Simulation summary

formula & space group & case & theory & remark & result & lab value \\
\hline
ordered Sn₀.₅Ge₀.₅ & P6₃/mmc & - & DFT (PBEsol) & doubtful & electronic density of states near the Fermi level (within about 0.2 eV) 0.497 states/eV per atom & - \\
FeB2 & P6/mmm & +2.4% uniaxial strain along [0001] & DFT (PBEsol) & - & electronic density of states near the Fermi level (within about 0.2 eV) 0.801 states/eV per atom; mean Fermi speed 2.785 10⁵ m/s; spin polarisation in the vicinity of the Fermi level -57.27 %; maximum atom-resolved spin moment 0.643 μB; stress along the uniaxial loading direction (positive for tension) 5.129 GPa & - \\
PtNi3Ge4 & Pm & - & DFT (PBEsol) & - & electronic density of states near the Fermi level (within about 0.2 eV) 0.315 states/eV per atom & - \\
rock-salt LaS & Fm3̄m & - & optB88-vdW & - & electronic density of states near the Fermi level (within about 0.2 eV) 0.490 states/eV per atom; mean Fermi speed 8.350 10⁵ m/s; Voigt–Reuss–Hill shear modulus 36.64 GPa; VRH Young's modulus 96.13 GPa; elastic constant C11 206.1 GPa; elastic constant C12 24.68 GPa & - \\
Al₄NPSb₂ & R3m & - & DFT (PBEsol) & - & electronic density of states near the Fermi level (within about 0.2 eV) 0.186 states/eV per atom & - \\
Ga2SbP2As & Imm2 & on the lattice of Ga2AlP2As & PBE+D3(BJ) & - & electronic density of states near the Fermi level (within about 0.2 eV) 0.385 states/eV per atom & - \\
CuGaSe2 & P4/mmm & +3% uniaxial strain along [001] & DFT-LDA & - & electronic density of states near the Fermi level (within about 0.2 eV) 0.415 states/eV per atom; mean Fermi speed 7.337 10⁵ m/s & - \\
PdAuSn₈ & C222 & +0.75% equibiaxial strain in (001) & WC & doubtful & electronic density of states near the Fermi level (within about 0.2 eV) 0.417 states/eV per atom & - \\
BaPdNiAs₂ & I4̄m2 & +0.5% equibiaxial strain in (110) & vdW-DF & - & electronic density of states near the Fermi level (within about 0.2 eV) 0.772 states/eV per atom; total energy per atom referenced to zero strain 0.391 meV per atom; average in-plane stress (σ_xx + σ_yy)/2 (tensile > 0) 0.359 GPa & - \\
CaF2-type CoSi₂ & - & - & r2SCAN meta-GGA & - & electronic density of states near the Fermi level (within about 0.2 eV) 0.324 states/eV per atom; mean Fermi speed 7.866 10⁵ m/s & - \\
WTiN & Pmn2₁ & - & LAK & - & electronic density of states near the Fermi level (within about 0.2 eV) 0.460 states/eV per atom & - \\
TiNiSi₄ & Amm2 & at a pressure of 2 GPa & DFT (PBE) & - & electronic density of states near the Fermi level (within about 0.2 eV) 0.557 states/eV per atom & - \\
Hf₂TiN₃ & I4/mmm & - & r2SCAN meta-GGA & doubtful & electronic density of states near the Fermi level (within about 0.2 eV) 0.328 states/eV per atom & - \\
ScLi2 & I4/mmm & on the lattice of ScAg2 & PW91 & - & electronic density of states near the Fermi level (within about 0.2 eV) 0.893 states/eV per atom; mean Fermi speed 2.757 10⁵ m/s & - \\
AlB2-type ScB2 & P6/mmm & -1.5% uniaxial strain along [1-100], other dimensions held & DFT (PBEsol) & - & electronic density of states near the Fermi level (within about 0.2 eV) 0.307 states/eV per atom; mean Fermi speed 6.103 10⁵ m/s; total energy per atom referenced to zero strain 4.101 meV per atom; stress along the uniaxial loading direction (positive for tension) -8.107 GPa & - \\
WTe₂ & - & sheet, isotropic in-plane strain of +0.8% & DFT (PBEsol) & - & electronic density of states near the Fermi level (within about 0.2 eV) 0.159 states/eV per atom; total energy per atom referenced to zero strain 1.905 meV per atom; avg. in-plane σ_2D (tension > 0) 1.080 N/m & - \\
BaSrNb2O6 & Fm-3m & -2.25% biaxial strain in the (001) plane, other dimensions held & DFT (PBE) & - & electronic density of states near the Fermi level (within about 0.2 eV) 0.233 states/eV per atom; total energy per atom referenced to zero strain 20.39 meV per atom; average in-plane stress (σ_xx + σ_yy)/2 (tensile > 0) -10.99 GPa & - \\
V2NbN3 & P-3m1 & on the lattice of Ti2NbN3 & DFT (PBEsol) & - & electronic density of states near the Fermi level (within about 0.2 eV) 0.792 states/eV per atom & - \\
L10 NiFe & P4/mmm & +3% biaxial strain in the (100) plane & BLYP & - & electronic density of states near the Fermi level (within about 0.2 eV) 0.709 states/eV per atom; mean Fermi speed 4.500 10⁵ m/s; spin polarisation in the vicinity of the Fermi level -55.79 %; maximum atom-resolved spin moment 2.780 μB; total energy per atom referenced to zero strain 20.25 meV per atom; average in-plane stress (σ_xx + σ_yy)/2 (tensile > 0) 9.397 GPa & unstrained Fe0.5Ni0.5 (alloy, Fm-3m): ordered moment 2.54 μB (single crystal, for Fe, 300 K, disordered, neutron scattering) \\
BaTaO₃ & Pm3̄m & - & revPBE & - & electronic density of states near the Fermi level (within about 0.2 eV) 0.244 states/eV per atom; Voigt–Reuss–Hill shear modulus 89.76 GPa; VRH Young's modulus 228.2 GPa; elastic constant C11 317.2 GPa; elastic constant C12 91.09 GPa; elastic constant C44 76.89 GPa & - \\
ordered ZrS₀.₅Se₀.₅Te & P3m1 & shear strain of +2.25% between the [112̄0] and [11̄00] directions & PBE+D3(BJ) & - & electronic density of states near the Fermi level (within about 0.2 eV) 0.225 states/eV per atom; total energy per atom referenced to zero strain 1.325 meV per atom; τ_shear 0.748 GPa & - \\
Ru9Pt & P-6m2 & - & DFT-LDA & - & electronic density of states near the Fermi level (within about 0.2 eV) 0.869 states/eV per atom & - \\
CrN & P6̄m2 & - & WC & - & electronic density of states near the Fermi level (within about 0.2 eV) 0.701 states/eV per atom; mean Fermi speed 3.337 10⁵ m/s & - \\
AuCuSn₂ & P3̄m1 & -3.6% uniaxial deformation along [0001], cell otherwise fixed & TPSS & - & electronic density of states near the Fermi level (within about 0.2 eV) 0.303 states/eV per atom; mean Fermi speed 11.85 10⁵ m/s & - \\
ordered In₀.₅Ga₀.₅Se₀.₅Te₀.₅ & P3m1 & - & DFT (PBE) & - & electronic density of states near the Fermi level (within about 0.2 eV) 0.309 states/eV per atom; mean Fermi speed 6.395 10⁵ m/s & - \\
CoPt₂NiSi₄ & Pm & +1.5% equibiaxial strain in (001) & DFT (PBE) & - & electronic density of states near the Fermi level (within about 0.2 eV) 0.308 states/eV per atom; total energy per atom referenced to zero strain 5.711 meV per atom; average in-plane stress (σ_xx + σ_yy)/2 (tensile > 0) 4.319 GPa & - \\
InBC & P-6m2 & - & DFT-LDA & doubtful & electronic density of states near the Fermi level (within about 0.2 eV) 0.274 states/eV per atom & - \\
Li₂PtZn & P4/mmm & - & DFT (PBE) & - & electronic density of states near the Fermi level (within about 0.2 eV) 0.364 states/eV per atom & - \\
hexagonal close-packed Zn & - & - & PBE+D3(BJ) & - & electronic density of states near the Fermi level (within about 0.2 eV) 0.218 states/eV per atom; mean Fermi speed 13.06 10⁵ m/s & - \\
L10-ordered FePt & - & +1% biaxial strain in (001), no Poisson relaxation & DFT-LDA & - & electronic density of states near the Fermi level (within about 0.2 eV) 0.743 states/eV per atom; mean Fermi speed 4.496 10⁵ m/s; spin polarisation in the vicinity of the Fermi level -21.11 %; maximum atom-resolved spin moment 2.711 μB; total energy per atom referenced to zero strain 4.316 meV per atom; average in-plane stress (σ_xx + σ_yy)/2 (tensile > 0) 5.390 GPa & FePt (P4/mmm): ordered moment 2.8 μB (for Fe, by neutron diffraction, on a bulk sample) \\
Ni₂Ge & P6₃/mmc & at a pressure of 1.5 GPa & TPSS & - & electronic density of states near the Fermi level (within about 0.2 eV) 0.601 states/eV per atom & - \\
GdCo5 & P6/mmm & -3% uniaxial strain along [0001] & DFT (PBE) & - & electronic density of states near the Fermi level (within about 0.2 eV) 1.696 states/eV per atom; spin polarisation in the vicinity of the Fermi level -78.21 %; maximum atom-resolved spin moment 6.636 μB; total energy per atom referenced to zero strain 6.773 meV per atom; stress along the uniaxial loading direction (positive for tension) -4.797 GPa & - \\